We ran r2SCAN+rVV10 on a MgCl2(0001)/Rb2PtS2(011) junction and found that its work of separation is 0.219 J m⁻², its minimum atom–atom distance between film and substrate is 3.42 Å and its interface dipole Δ is 0.0112 eV.
We ran r2SCAN+rVV10 on ZrSSe/PtTe2 bilayer (remark: unreliable, as it has next to no gap) and found that its binding energy between the layers is 14.9 meV/Å², its interfacial distance is 3.51 Å and its interface dipole Δ is 0.399 eV.
When Fm-3m KF(100) on P21/c La2Si2O7(011) is calculated with r2SCAN+rVV10, the work of separation is 0.687 J m⁻², the minimum atom–atom distance between film and substrate is 2.41 Å and the interface dipole Δ is -0.233 eV.
We ran r2SCAN+rVV10 on a Mo(100)/HfN(100) junction and found that its work of separation is 5.94 J m⁻², its minimum atom–atom distance between film and substrate is 2.18 Å and its contact potential across the interface is 1.68 eV.
When Fm-3m HgF2(110) on Pnma CaSnO3(010), fit 4 is calculated with r2SCAN+rVV10 with HSE06 band edges, the ΔEv (HgF2 relative to CaSnO3) is -0.847 eV and the ΔEc (HgF2 relative to CaSnO3) is -2.57 eV.
When an YCu5(10-10)/hexagonal GaN(10-10) junction is calculated with r2SCAN+rVV10, the minimum atom–atom distance between film and substrate is 2.36 Å and the interface dipole Δ is -0.772 eV.
When a NaSbO3/AgTaO3 heterostructure (substrate: LSAT(001)) is calculated with a dielectric-dependent hybrid with spin–orbit coupling (remark: this method failed a lab check: barrier for electrons), the ΔEc (AgTaO3 relative to NaSbO3) is 1.07 eV.
We ran r2SCAN+rVV10 on an YGe3(010)/cubic ZnS(110) junction and found that its minimum atom–atom distance between film and substrate is 2.61 Å and its interface dipole Δ is -1.88 eV.
When an Ir(111)/CaO(100) junction is calculated with r2SCAN+rVV10 (remark: this method failed a lab check: work of separation), the work of separation is 1.10 J m⁻².
We ran DFT (r2SCAN) on tetragonal Sr2BeSi2O7 in P-421m, #113 and found that its compression modulus is 113 GPa.
When a cubic TaN(100)/Li2O(111) junction is calculated with r2SCAN+rVV10 (remark: this method failed a lab check: work of separation), the work of separation is 0.999 J m⁻².
When BaF2(110) deposited on rhombohedral GeTe(11-20) is calculated with r2SCAN+rVV10 with HSE06 band edges, the ΔEv (BaF2 relative to GeTe) is -4.36 eV and the ΔEc (BaF2 relative to GeTe) is 3.77 eV.
We ran DFT (r2SCAN) on a (101)-oriented surface of tetragonal Cd3GeO5 in P4/nmm, #129 (remark: may be polar) and found that its surface energy is 1.42 J m⁻².
We ran a dielectric-dependent hybrid with spin–orbit coupling on β-In0.25Ga1.75O3/β-Al0.25Ga1.75O3 on β-Ga2O3(010) and found that its ΔEc (β-Al0.25Ga1.75O3 relative to β-In0.25Ga1.75O3) is 0.458 eV, its calculated bandgap of β-In0.25Ga1.75O3 is 4.85 eV and its calculated bandgap of β-Al0.25Ga1.75O3 is 5.24 eV.
When a δ-NbN(100)/AuSn4(010) junction is calculated with r2SCAN+rVV10, the work of separation is 1.01 J m⁻², the minimum atom–atom distance between film and substrate is 2.58 Å and the contact potential across the interface is -1.10 eV.
We ran r2SCAN+rVV10 on P63/mmc V2AlC(0001) on R-3c InF3(01-12), fit 2 and found that its minimum atom–atom distance between film and substrate is 1.79 Å and its interface dipole Δ is 0.0305 eV.
We ran hybrid DFT (HSE06) on tetragonal Na7CuTa4Sb4O24 in P-4, #81 and found that its calculated minimum direct energy gap is 1.99 eV and its calculated Eg^SOC is 1.92 eV.
When KF(100) deposited on SrV2O6(001) is calculated with r2SCAN+rVV10 with HSE06 band edges, the ΔEv (KF relative to SrV2O6) is -1.50 eV and the ΔEc (KF relative to SrV2O6) is 2.69 eV.
We ran DFT (r2SCAN) on tetragonal Ta4NiP in P4/nbm, #125 and found that its net magnetic moment μ is 0.00 μ_B/atom.
When a Sc5Si3(0001)/PtSe2(0001) junction is calculated with r2SCAN+rVV10, the work of separation is 2.58 J m⁻², the minimum atom–atom distance between film and substrate is 2.36 Å and the contact potential across the interface is -2.44 eV.
We ran r2SCAN+rVV10 with HSE06 band edges on BaSnO3(100) deposited on Ba2ZnO3(001) and found that its ΔEv (BaSnO3 relative to Ba2ZnO3) is -0.0284 eV and its ΔEc (BaSnO3 relative to Ba2ZnO3) is -1.91 eV.
When a (100)-oriented surface of cubic MgZr3N in Pm-3m, #221 is calculated with r2SCAN+rVV10, the surface energy is 1.82 J m⁻².
When CaO(100) deposited on cubic LaAlO3(100) is calculated with r2SCAN+rVV10 with HSE06 band edges, the ΔEv (CaO relative to LaAlO3) is 0.592 eV and the ΔEc (CaO relative to LaAlO3) is 1.04 eV.
We ran DFT (r2SCAN) on α-WO3 in P4/nmm, #129 and found that its cell volume per atom is 13.9 Å³/atom. As measured, it has a volume of 13.83 Å³/atom (diffraction).